{"formula": "rhombohedral Mg3Ni5O8", "sg": "R-3m, rhombohedral", "xc": "r²SCAN+U", "rms displacement along one axis at 298 K (Mg) [Å]": 0.064, "rms displacement along one axis at 298 K (Ni) [Å]": 0.059, "rms displacement along one axis at 298 K (O) [Å]": 0.065}
{"formula": "hexagonal Sr4OCl6", "sg": "P63mc, hexagonal", "xc": "r²SCAN+rVV10", "switching barrier upper bound [meV/atom]": 119, "polar well depth upper bound [meV/atom]": 119, "ideal switching field upper bound [MV/cm]": 252, "non-polar reference's energy above the crystal [meV/atom]": 119}
{"formula": "rhombohedral CuCrO2", "sg": "R-3m, rhombohedral", "measured": "highest zone-centre phonon 703 cm⁻¹ (3-layer polytype, powder, Raman)", "xc": "r²SCAN+U", "remark": "without LO-TO splitting", "top optical phonon [cm-1]": 703}
{"formula": "Bi4Sb2S9", "sg": "C2/c", "xc": "HSE", "electronic permittivity": 9.40, "refractive index": 3.07, "birefringence": 0.210, "reflectance below the gap": 0.258, "electronic polarisability [Å³ per formula unit]": 73.1}
{"formula": "GaTa2F11", "sg": "Ibam", "xc": "r²SCAN", "remark": "has imaginary modes", "most imaginary phonon frequency [cm-1]": -38, "highest phonon frequency [cm-1]": 701}
{"formula": "olivine-type Mg2SiSe4", "xc": "r²SCAN", "rms displacement along one axis at 298 K (Mg) [Å]": 0.117, "rms displacement along one axis at 298 K (Si) [Å]": 0.091, "rms displacement along one axis at 298 K (Se) [Å]": 0.099}
{"formula": "La2AlCrO6", "sg": "C2/m", "xc": "r²SCAN+U", "mean phonon frequency (La) [cm-1]": 133, "mean phonon frequency (Al) [cm-1]": 419, "mean phonon frequency (Cr) [cm-1]": 338, "mean phonon frequency (O) [cm-1]": 421}
{"formula": "monoclinic Ba2SiSe4", "sg": "P21/m, monoclinic", "case": "CB electrons", "xc": "HSE06 with spin–orbit coupling", "highest power factor over relaxation time (300 K) [×10¹⁰ W/(m K² s)]": 10, "highest power factor over relaxation time (600 K) [×10¹⁰ W/(m K² s)]": 22, "highest power factor over relaxation time (900 K) [×10¹⁰ W/(m K² s)]": 33}
{"formula": "orthorhombic CdBeTe2", "sg": "Pmn21, orthorhombic", "case": "CB electrons", "xc": "r²SCAN with spin–orbit coupling", "Seebeck coefficient at 600 K (doping 1e+18 per cm³) [μV/K]": -513, "Seebeck coefficient at 600 K (doping 1e+19 per cm³) [μV/K]": -318, "Seebeck coefficient at 600 K (doping 1e+20 per cm³) [μV/K]": -153, "Seebeck coefficient at 600 K (doping 1e+21 per cm³) [μV/K]": -79}
{"formula": "rhombohedral GdOF", "sg": "R-3m, rhombohedral", "case": "T = 300 K", "xc": "r²SCAN", "frequency below which heat is carried (50%) [cm-1]": 68, "frequency below which heat is carried (90%) [cm-1]": 183}
{"formula": "BaSr4Fe5O15", "sg": "P4/mmm", "case": "at 300 K", "xc": "r²SCAN+U", "remark": "metallic, and in good metals electrons carry most of the heat; the lattice part leaves out scattering by electrons, so may be too high", "lattice thermal conductivity within one 100 nm grain (a) [W/(m K)]": 5.0, "lattice thermal conductivity within one 100 nm grain (b) [W/(m K)]": 5.0, "lattice thermal conductivity within one 100 nm grain (c) [W/(m K)]": 3.1}
{"formula": "orthorhombic BaCaCdSb2", "sg": "Cmc21, orthorhombic", "case": "T = 300 K", "xc": "r²SCAN+rVV10", "lattice thermal conductivity (a) [W/(m K)]": 2.2, "lattice thermal conductivity (b) [W/(m K)]": 1.5, "lattice thermal conductivity (c) [W/(m K)]": 1.3}
{"formula": "trigonal Zn4MnS5", "sg": "P3m1, trigonal", "xc": "r²SCAN", "energy of formation [eV/atom]": -1.00}
{"formula": "tetragonal Y2RuAl4Ge2", "sg": "I4/mmm, tetragonal", "xc": "r²SCAN", "resistivity rise at 300 K [% per K]": 0.38, "resistivity at 77 K [μΩ cm]": 4.6, "resistivity of 8nm wire along best of three axes at 300 K [μΩ cm]": 49, "current weighted mean free path at 300 K [nm]": 6.6, "Drude lifetime at 300 K [fs]": 12, "electronic thermal conductivity by Wiedemann Franz at 300 K [W/(m K)]": 20}
{"formula": "orthorhombic SrAu2GeSe4", "sg": "I222, orthorhombic", "xc": "r²SCAN and r²SCAN+rVV10", "remark": "signs depend on the cell's orientation", "electrons' part of the Pockels coefficient (r41) [pm/V]": 2.42, "electrons' part of the Pockels coefficient (r63) [pm/V]": 2.12, "electrons' part of the Pockels coefficient (r52) [pm/V]": 1.75}
{"formula": "Sr2PdTiO6", "sg": "I4/m", "case": "holes", "xc": "r²SCAN with spin–orbit coupling", "remark": "The undoped crystal's own electrons and holes change the coefficient by 10 μV/K or more up to 10¹⁸ per cm³ at 600 K and up to 10¹⁹ at 900 K, and the second set's often at heavier doping and lower temperature too. Those values, of which some even have their sign reversed, hang on the gap, and on giving electrons and holes the same relaxation time. r2SCAN usually makes a gap too narrow. HSE06 gives these bands a gap of 2.27 eV", "highest power factor over relaxation time (300 K) [×10¹⁰ W/(m K² s)]": 24, "highest power factor over relaxation time (600 K) [×10¹⁰ W/(m K² s)]": 50, "highest power factor over relaxation time (900 K) [×10¹⁰ W/(m K² s)]": 66}
{"formula": "cubic ZnCr2Te4", "sg": "Fd-3m, cubic", "case": "T = 600 K", "xc": "r²SCAN+rVV10", "median free path (heat carriers) [nm]": 66, "median speed (heat carriers) [km/s]": 2.0, "median lifetime (heat carriers) [ps]": 28}
{"formula": "rhombohedral BiAlO3", "sg": "R3m, rhombohedral", "xc": "r²SCAN", "strongest infrared line [cm-1]": 127, "strongest infrared line's intensity [km/mol]": 1259, "total infrared intensity [km/mol]": 5006, "highest polar longitudinal frequency [cm-1]": 694}
{"formula": "monoclinic Ru2AsP3", "sg": "Pm, monoclinic", "xc": "r²SCAN", "strongest Raman line [cm-1]": 398, "strongest Raman line percent of area": 22, "strongest Raman line efficiency [×10⁻⁹ per cm per sr]": 2600, "total Raman efficiency [×10⁻⁹ per cm per sr]": 12000, "mean electronic permittivity": 18.06}
{"formula": "triclinic Co3Cr4(PO4)6", "sg": "P-1, triclinic", "xc": "r²SCAN+U", "energy above hull [meV/atom]": 0.0, "density [g/cm³]": 3.96}
{"formula": "Ca2AlRhO5", "sg": "Cmc21", "xc": "r²SCAN", "refractive indices for light polarised (along a)": 2.337, "refractive indices for light polarised (along b)": 2.151, "refractive indices for light polarised (along c)": 2.006}
{"formula": "NdPdBi", "sg": "F-43m", "case": "at 600 K", "xc": "r²SCAN+rVV10", "cubic forces at classical thermal displacements percent of harmonic": 23, "four phonon percent of heat carrying phonons scattering": 13, "tunnelling percent of conductivity": 2}
{"formula": "rhombohedral Ag3TiF7", "sg": "R3m, rhombohedral", "xc": "r²SCAN", "remark": "signs depend on the cell's orientation", "ions' part of the Pockels coefficient (r51) [pm/V]": -3.27, "ions' part of the Pockels coefficient (r22) [pm/V]": 2.27, "ions' part of the Pockels coefficient (r33) [pm/V]": 0.74, "ions' part of the Pockels coefficient (r13) [pm/V]": -1.32}
{"formula": "rhombohedral NaSr3Be3(BO3)3F4", "sg": "R3m, rhombohedral", "case": "p-type carriers", "xc": "HSE06 with spin–orbit coupling", "highest power factor over relaxation time (300 K) [×10¹⁰ W/(m K² s)]": 9.6, "highest power factor over relaxation time (600 K) [×10¹⁰ W/(m K² s)]": 14, "highest power factor over relaxation time (900 K) [×10¹⁰ W/(m K² s)]": 14}
{"formula": "tetragonal MgHgSi2P4", "sg": "I-4, tetragonal", "case": "T = 300 K", "xc": "r²SCAN", "frequency below which heat is carried in 100 nm grains (50%) [cm-1]": 117, "frequency below which heat is carried in 100 nm grains (90%) [cm-1]": 247}
{"formula": "soluble anhydrite (CaSO4)", "sg": "P6222, hexagonal", "case": "CB electrons", "xc": "HSE06 with spin–orbit coupling", "Seebeck coefficient at 600 K (doping 1e+18 per cm³) [μV/K]": -524, "Seebeck coefficient at 600 K (doping 1e+19 per cm³) [μV/K]": -328, "Seebeck coefficient at 600 K (doping 1e+20 per cm³) [μV/K]": -147}
{"formula": "orthorhombic CaLaCuSe3", "sg": "Cmcm, orthorhombic", "xc": "r²SCAN+rVV10", "volume [Å³/atom]": 24.8}
{"formula": "triclinic PtS4F", "sg": "P-1, triclinic", "case": "CB electrons", "xc": "r²SCAN with spin–orbit coupling", "Seebeck coefficient at 600 K (doping 1e+18 per cm³) [μV/K]": -718, "Seebeck coefficient at 600 K (doping 1e+19 per cm³) [μV/K]": -520, "Seebeck coefficient at 600 K (doping 1e+20 per cm³) [μV/K]": -324, "Seebeck coefficient at 600 K (doping 1e+21 per cm³) [μV/K]": -147}
{"formula": "trigonal SrZn2N2", "sg": "P-3m1, trigonal", "case": "T = 600 K", "xc": "r²SCAN", "lattice thermal conductivity within one 100 nm grain (a) [W/(m K)]": 3.2, "lattice thermal conductivity within one 100 nm grain (b) [W/(m K)]": 3.2, "lattice thermal conductivity within one 100 nm grain (c) [W/(m K)]": 3.5}
{"formula": "trigonal KInBr3", "sg": "P-3, trigonal", "xc": "HSE", "electronic permittivity": 3.37, "refractive index": 1.84, "birefringence": 0.082, "reflectance below the gap": 0.087, "electronic polarisability [Å³ per formula unit]": 17.6}
{"formula": "tetragonal LaIr2B2C", "sg": "I4/mmm, tetragonal", "xc": "r²SCAN", "highest phonon frequency [cm-1]": 1183, "mean phonon frequency [cm-1]": 338, "Debye temperature of the mean phonon frequency [K]": 648, "widest phonon gap [cm-1]": 367, "zero point energy [meV/atom]": 62.8, "isochoric specific heat at 298 K [J/(g K)]": 0.211}
{"formula": "monoclinic Ba3SrRu2O9", "sg": "C2/c, monoclinic", "case": "T = 300 K", "xc": "r²SCAN", "lattice thermal conductivity (a) [W/(m K)]": 0.86, "lattice thermal conductivity (b) [W/(m K)]": 0.79, "lattice thermal conductivity (c) [W/(m K)]": 0.80}